Simulation summary

According to RPBE, NiSi (Pmmn, no. 59) (+1.2% (100) biaxial strain) has an average DOS within approximately ±0.2 eV of the Fermi level of 0.270 states/eV per atom and an average v_F of 5.727 10⁵ m/s.

According to HSE06, Ga3P2Sb (P3m1, no. 156) has a calculated direct band gap of 0.530 eV. Measurements on Ga3P2Sb (alloy, F-43m) find a band gap of 1.7 eV (film, spectroscopic ellipsometry).

According to HSE06@PBE, MgCl2 (Cmcm, no. 63) has a calculated direct band gap of 5.342 eV. In experiments on MgCl2 (R-3m), the band gap is 9.2 eV.

According to MACE-MPA-0 (machine-learned potential), MgCd2GeO4 (P3m1) (remark: without LO-TO splitting) has a highest optical phonon frequency at Γ of 504 cm^-1.

At the PW91 level, LaMn4Zn8 (I4/mmm, no. 139) shows a net magnetic moment μ of 0.78 μ_B/atom.

At the PBEsol level, Co2Ni2GeSi3 (Pm) shows a heat of formation of -0.54 eV/atom.

At the PBEsol level, a 2D slab of Bi5SbTe9 (in-plane ε_xx = ε_yy = -0.5%) shows a VBM depth below vacuum of 5.23 eV.

According to PBE, rock-salt BeO has a theoretical density of 3.436 g cm⁻³, a nearest-neighbor distance averaged over all atoms of 1.822 Å, a length of lattice vector a of 3.643 Å and a shortest distance between beryllium and a neighbouring atom of 1.822 Å. In experiments on BeO (P63mc), the density is 3.01 g/cm³ (theoretical density).

At the revPBE level, ScLuO3 (R-3c, no. 167) (remark: doubtful: it includes the strain energy of another functional's geometry) shows a heat of formation of -3.30 eV/atom.

According to PET-OMAD-S (machine-learned potential), Ta5VN6 (Cm, no. 8) has a Hill shear modulus of 174.8 GPa and a Young's modulus (Voigt–Reuss–Hill average) of 437.9 GPa.

At the r2SCAN level, rock-salt SiC (Fm-3m) shows a theoretical density of 4.075 g cm⁻³, a nearest-neighbor distance averaged over all atoms of 2.014 Å, a length of lattice vector a of 4.028 Å and a shortest distance between silicon and a neighbouring atom of 2.014 Å. Measurements on SiC (6H, P63mc) find a density of 3.21 g/cm³ (calculated from cell, X-ray).

At the PBEsol level, Al4HfTiO10 (Amm2, no. 38) shows a calculated bandgap energy of 3.14 eV.